Computed values

| Crystal | Symmetry | Case | Method | Calculated band gap [eV] | experiment |
|---|---|---|---|---|---|
| trigonal Al2 Si2 Sr1 | P-3m1 | - | PBEsol | 0.00 | - |
| monoclinic S1 Se3 Sn2 | Pm | - | PBE0@PBE | 1.83 | - |
| In2GaP3 | Imm2 | (100) surface, 4.0 Å film | LDA | 1.63 | - |
| SrCaOsH6 | F-43m | (110) surface, 10.4 Å film | HSE06@PBE | 3.05 | - |
| monoclinic Mo3 Se2 Te6 W1 | Pm | - | HSE03 | 1.02 | - |
| Ti2TaHfSi4 | Pmmm | - | PBEsol | 0.00 | - |
| trigonal Mg1 O4 Zn3 | P3m1 | (11-20) surface, film thickness 4.9 Å | PBEsol+D3(BJ) | 2.01 | Mg1 O4 Zn3 (alloy, P63mc): band gap 3.83 eV (film, optical absorption) |
| monoclinic Cr1 Mo1 N6 Ti4 | C2/m | - | PBEsol | 0.00 | - |
| trigonal lanthanum oxyselenide | P-3m1 | (11-20) surface, film thickness 6.1 Å | PBE | 1.93 | - |
| Ga2 S1 Te1 | - | atomically thin sheet | WC | 1.78 | - |
| 3R-molybdenum disulphide | - | atomically thin sheet, 3-layer stack | LDA | 0.94 | - |
| rhombohedral Al1 Bi1 La1 O6 Sc1 | R3 | - | r2SCAN | 3.42 | - |
| orthorhombic Ca2 Ge1 Sn1 | Amm2 | - | r2SCAN | 0.00 | - |
| Ge1 Mg1 O6 Ti2 | - | atomically thin sheet | PBEsol | 2.52 | - |
| NiAs2 | C2/c | - | HSE06 | 1.02 | NiAs2 (β, rammelsbergite, marcasite type, Pnnm): band gap 0.05 eV (ceramic, thermal gap, approximate, from data at 400-500 K, resistivity vs temperature) |
| monoclinic As3 Cl3 Cs4 | Cm | - | HSE06@PBE | 1.03 | - |
| V3MoO6 | R3 | - | PBEsol | 0.00 | - |
| rock salt lead(II) sulfide | - | (001) surface, film thickness 8.9 Å | HSE06@PBE | 1.48 | bulk PbS (Fm-3m): band gap 0.4 eV (298 K) |
| tetragonal As2 Bi3 Ga1 In4 | I-4m2 | (100) surface, film thickness 6.9 Å | PBE | 0.00 | - |
| ZrO2 | - | (100) film, about 8 Å thick, with S for the outermost O | PBE | 1.37 | - |
| trigonal tellurium | P3221 | (0001) surface, film thickness 11.9 Å | HSE06 | 0.44 | bulk Te (P3121): band gap 0.33 eV (0 K) |
| rhombohedral C2 Cr1 Ti1 | R-3m | - | r2SCAN+rVV10 | 0.00 | - |
| ScVAs2Br2 | Pm | sheet, 2 layers | PBE+D3(BJ) | 0.54 | - |
| rhombohedral perovskite LAO | - | (11-20) surface, film thickness 10.7 Å | PBE+D3 | 3.64 | bulk LaAlO3 (perovskite, R-3c): band gap 5.6 eV |